Within r2SCAN+rVV10, RuCs2Br6 (Fm-3m) is found to have a largest local moment of 1.43 Bohr magnetons and a μ_0M_s of 0.00 T.
CuInCr4Se8 (F-43m) was studied in r2SCAN, where its largest local moment equals 2.94 Bohr magnetons, its μ_0M_s equals 0.46 T and its energy of the lowest non-ferromagnetic order relative to the ferromagnetic state equals 8 meV per magnetic atom.
Within PBE, FeCaO2Cl (C2/m) is found to have a largest local moment of 3.40 Bohr magnetons, a μ_0M_s of 0.00 T and an energy of the lowest non-ferromagnetic order relative to the ferromagnetic state of -264 meV per magnetic atom.
CrHf2CN2 (P-3m1) was studied in r2SCAN, where its largest local moment equals 2.37 Bohr magnetons, its μ_0M_s equals 0.00 T, its magnitude of the spin polarisation of the Fermi-level density of states equals 0.0 % and its energy of the lowest non-ferromagnetic order relative to the ferromagnetic state equals -27 meV per magnetic atom.
Within r2SCAN+U+rVV10, TiCl3 (P-1) is found to have a largest local moment of 0.82 Bohr magnetons, a μ_0M_s of 0.00 T and an energy of the lowest non-ferromagnetic order relative to the ferromagnetic state of -4 meV per magnetic atom.
TcLa2O5 (P2_1/m) was studied in r2SCAN, where its largest local moment equals 1.47 Bohr magnetons, its μ_0M_s equals 0.00 T and its energy of the lowest non-ferromagnetic order relative to the ferromagnetic state equals -138.2 meV per magnetic atom.
Cu2FeI4 (I-42m) was studied in r2SCAN+rVV10, where its largest local moment equals 3.38 Bohr magnetons, its μ_0M_s equals 0.00 T and its energy of the lowest non-ferromagnetic order relative to the ferromagnetic state equals -8 meV per magnetic atom.
LaMn2O6H (Cm) was studied in r2SCAN+rVV10, where its largest local moment equals 2.40 Bohr magnetons, its μ_0M_s equals 0.00 T and its energy of the lowest non-ferromagnetic order relative to the ferromagnetic state equals -40.5 meV per magnetic atom.
Within r2SCAN, U2BN (R-3m) is found to have a largest local moment of 1.81 Bohr magnetons, a μ_0M_s of 0.00 T, a magnitude of the spin polarisation of the Fermi-level density of states of 0.0 % and an energy of the lowest non-ferromagnetic order relative to the ferromagnetic state of -35.3 meV per magnetic atom.
Co5CsS4 (C2/m) was studied in r2SCAN, where its largest local moment equals 2.08 Bohr magnetons, its μ_0M_s equals 0.22 T, its magnitude of the spin polarisation of the Fermi-level density of states equals 27 % and its energy of the lowest non-ferromagnetic order relative to the ferromagnetic state equals -36 meV per magnetic atom.
Within PBEsol, FeAsSe (Pmn2_1) is found to have a largest local moment of 0.76 Bohr magnetons, a μ_0M_s of 0.00 T, a magnitude of the spin polarisation of the Fermi-level density of states of 0.0 % and an energy of the lowest non-ferromagnetic order relative to the ferromagnetic state of -9 meV per magnetic atom.
Be2FeP2O8 (C2) was studied in r2SCAN+U (remark: the magnetic order is undecided), where its largest local moment equals 3.49 Bohr magnetons, its μ_0M_s equals 0.34 T and its energy of the lowest non-ferromagnetic order relative to the ferromagnetic state equals 0.0 meV per magnetic atom.
Within r2SCAN, Mn2EuP2 (P-3m1) (remark: the magnetic order is undecided) is found to have a largest local moment of 6.69 Bohr magnetons, a μ_0M_s of 0.00 T, a magnitude of the spin polarisation of the Fermi-level density of states of 0.0 % and an energy of the lowest non-ferromagnetic order relative to the ferromagnetic state of -236 meV per magnetic atom.
K2NiF4-type MnK2F4 was studied in HSE06, where its largest local moment equals 4.24 Bohr magnetons, its μ_0M_s equals 0.00 T and its energy of the lowest non-ferromagnetic order relative to the ferromagnetic state equals -25 meV per magnetic atom. Experiment gives MnK2F4 (I4/mmm) an ordered moment of 4.54 μB (K2NiF4 type, single crystal, for Mn, 4.2 K, neutron scattering).
Within r2SCAN+rVV10, Mn2CuNaO6 (Cm) (remark: the magnetic order is undecided) is found to have a largest local moment of 2.53 Bohr magnetons, a μ_0M_s of 0.40 T and an energy of the lowest non-ferromagnetic order relative to the ferromagnetic state of -80 meV per magnetic atom.
Re7Mo4K5O31 (Amm2) was studied in r2SCAN (remark: the magnetic order is undecided), where its largest local moment equals 0.06 Bohr magnetons, its μ_0M_s equals 0.01 T and its magnitude of the spin polarisation of the Fermi-level density of states equals 14 %.
OsReCl6 (P-31m) was studied in r2SCAN+rVV10, where its largest local moment equals 1.47 Bohr magnetons, its μ_0M_s equals 0.00 T, its magnitude of the spin polarisation of the Fermi-level density of states equals 0.0 % and its energy of the lowest non-ferromagnetic order relative to the ferromagnetic state equals -20 meV per magnetic atom.
β-MnO2 (P42/mnm) was studied in r2SCAN, where its largest local moment equals 2.39 Bohr magnetons, its μ_0M_s equals 0.00 T and its energy of the lowest non-ferromagnetic order relative to the ferromagnetic state equals -59 meV per magnetic atom. When MnO2 (P42/mnm) is measured, the ordered moment is 2.34 μB (for Mn).
Pb3Ni3LuGd2 (Amm2) was studied in r2SCAN, where its largest local moment equals 7.09 Bohr magnetons, its μ_0M_s equals 0.90 T, its magnitude of the spin polarisation of the Fermi-level density of states equals 7 % and its energy of the lowest non-ferromagnetic order relative to the ferromagnetic state equals 0.0 meV per magnetic atom.
Eu2CaH4Br2 (I4/mmm) was studied in r2SCAN, where its largest local moment equals 6.70 Bohr magnetons, its μ_0M_s equals 0.98 T and its energy of the lowest non-ferromagnetic order relative to the ferromagnetic state equals 1 meV per magnetic atom.
Within r2SCAN+U, TiCu2F7 (P2_1) is found to have a largest local moment of 0.47 Bohr magnetons, a μ_0M_s of 0.09 T, a magnitude of the spin polarisation of the Fermi-level density of states of 100 % and an energy of the lowest non-ferromagnetic order relative to the ferromagnetic state of 22.1 meV per magnetic atom.
Mn2NaO4 (P4_122) was studied in r2SCAN, where its largest local moment equals 3.21 Bohr magnetons, its μ_0M_s equals 0.00 T and its energy of the lowest non-ferromagnetic order relative to the ferromagnetic state equals -52.7 meV per magnetic atom.
Within r2SCAN+U, Cr5Ba6SiO16 (R32) is found to have a largest local moment of 2.39 Bohr magnetons, a μ_0M_s of 0.00 T and an energy of the lowest non-ferromagnetic order relative to the ferromagnetic state of -84 meV per magnetic atom.
MnCuNaO4 (Imma) was studied in r2SCAN+U, where its largest local moment equals 2.69 Bohr magnetons, its μ_0M_s equals 0.15 T and its energy of the lowest non-ferromagnetic order relative to the ferromagnetic state equals -84 meV per magnetic atom.